Q: What does hybrid DFT (HSE06) give for orthorhombic ordered CdTe₀.₇₅S₀.₂₅ in Pmm2?
A: The theoretical bandgap is 1.35 eV.

Task: estimate the hybrid DFT (HSE06) result for monoclinic Cu₂ZnSnTe₂S₂ in C2.
Answer: theoretical bandgap 0.84 eV

Task: estimate the GW (G₀W₀@r²SCAN) result for orthorhombic Mg₂SnGeN₄ in Pmn2₁ (start: r²SCAN).
Answer: theoretical bandgap 3.08 eV

Q: What does hybrid DFT (HSE06) give for CuAu-ordered CuInTe2 in P-4m2?
A: The theoretical bandgap is 0.85 eV.
When CuInTe2 (chalcopyrite, I-42d) is measured, the band gap is 0.97 eV (single crystal, 1.1e+17 carriers per cm³, 300 K, n-type, annealed in In, optical absorption).

Task: estimate the r²SCANh result for triclinic Zn₁₂GeSi₅O₂₄ in P1.
Answer: theoretical bandgap 4.33 eV

Q: What does hybrid DFT (HSE06) give for tetragonal WBe₈Sn₃Si₄As₁₆ in I4̄?
A: The theoretical bandgap is 1.20 eV.

Q: What does hybrid DFT (HSE06) give for PrH2I in R-3m (remark: 4f levels left out)?
A: The theoretical bandgap is 2.41 eV.

Task: estimate the hybrid DFT (HSE06) result for K4GeSe4 in P21.
Answer: theoretical bandgap 2.83 eV
In the lab, K4GeSe4 (cubic) shows a band gap of 2.46 eV.

Q: What does hybrid DFT (HSE06) give for Ga2Se5 in Cc?
A: The theoretical bandgap is 2.14 eV.

Q: What does r²SCAN+D4 give for 1T'-tantalum ditelluride?
A: The theoretical bandgap is 0.00 eV.
When it is measured, the band gap is 0 eV (metallic, no gap).

Q: What does DFT (r2SCAN) give for orthorhombic yttrium(III) selenide (Y₂Se₃) in Fddd?
A: The theoretical bandgap is 1.74 eV.

Task: estimate the hybrid DFT (HSE06) result for cubic magnesium chloride (MgCl₂) in Im3̄m.
Answer: theoretical bandgap 3.60 eV
Experiment gives MgCl2 (R-3m) a band gap of 9.2 eV.

Q: What does r²SCAN+rVV10 give for rhombohedral LiMnF₆ in R3̄?
A: The theoretical bandgap is 0.00 eV.

Task: estimate the hybrid DFT (HSE06) result for rhombohedral Ba₂SrTeO₆ in R3̄.
Answer: theoretical bandgap 5.33 eV

Task: estimate the DFT (r2SCAN) result for orthorhombic ScInSe₃ in Cmc2₁.
Answer: theoretical bandgap 1.05 eV

Q: What does hybrid DFT (HSE06) give for monoclinic Ca₃AlN₃ in P2₁/c?
A: The theoretical bandgap is 3.71 eV.

Task: estimate the hybrid DFT (HSE06) result for monoclinic MgBe₂S₃ in Cc.
Answer: theoretical bandgap 4.09 eV

Q: What does r²SCANh give for triclinic NaAg₇Cd₄Si₄S₁₆ in P1?
A: The theoretical bandgap is 2.27 eV.

Q: What does DFT (r2SCAN) give for tetragonal TiVCu in P4/nmm?
A: The theoretical bandgap is 0.00 eV.

Q: What does DD-r²SCANH with spin-orbit coupling give for tetragonal AgCuZnGeTe₄ in I4̄?
A: The theoretical bandgap is 0.64 eV.

Q: What does hybrid DFT (HSE06) give for I-Cu2MoS4 in I-42m?
A: The theoretical bandgap is 1.89 eV.

Task: estimate the hybrid DFT (HSE06) result for AgReO4 in I41/a.
Answer: theoretical bandgap 3.59 eV

Task: estimate the DFT (r2SCAN) result for tetragonal Ca₂Pd₄As₃ in I4̄m2.
Answer: theoretical bandgap 0.00 eV

Task: estimate the HSE06+D3 result for tetragonal silver zinc tin sulfide (Ag₂ZnSnS₄) in I4̄2m.
Answer: theoretical bandgap 1.46 eV

Task: estimate the hybrid DFT (HSE06) result for chalcopyrite silver aluminum sulfide.
Answer: theoretical bandgap 3.21 eV
In experiments on it, the band gap is 3.13 eV (chalcopyrite).

Task: estimate the hybrid DFT (HSE06) result for Li2CaO2 in P-3m1.
Answer: theoretical bandgap 6.39 eV

Q: What does r²SCAN+rVV10 give for tetragonal CaMgBi in I4/mmm?
A: The theoretical bandgap is 0.00 eV.

Task: estimate the G0W0 with spin-orbit coupling result for Na2RuONBr5 in Pnma.
Answer: theoretical bandgap 3.65 eV

Task: estimate the HSE06+D3 result for tetragonal Cu₂InGaTe₄ in I4̄.
Answer: theoretical bandgap 1.42 eV
As measured, Cu2InGaTe4 (alloy, I-42d) has a band gap of 1.27 eV (film, optical absorption).

Q: What does DFT (r2SCAN) give for monoclinic Ag₄CdSi₂S₇ in Cc?
A: The theoretical bandgap is 1.70 eV.

Q: What does hybrid DFT (HSE06) give for CoSi3P3 in P21?
A: The theoretical bandgap is 1.90 eV.
As measured, it has a band gap of 1.46 eV (powder, diffuse reflectance).

Task: estimate the hybrid DFT (HSE06) result for trigonal Th₂AsON in P3m1.
Answer: theoretical bandgap 1.52 eV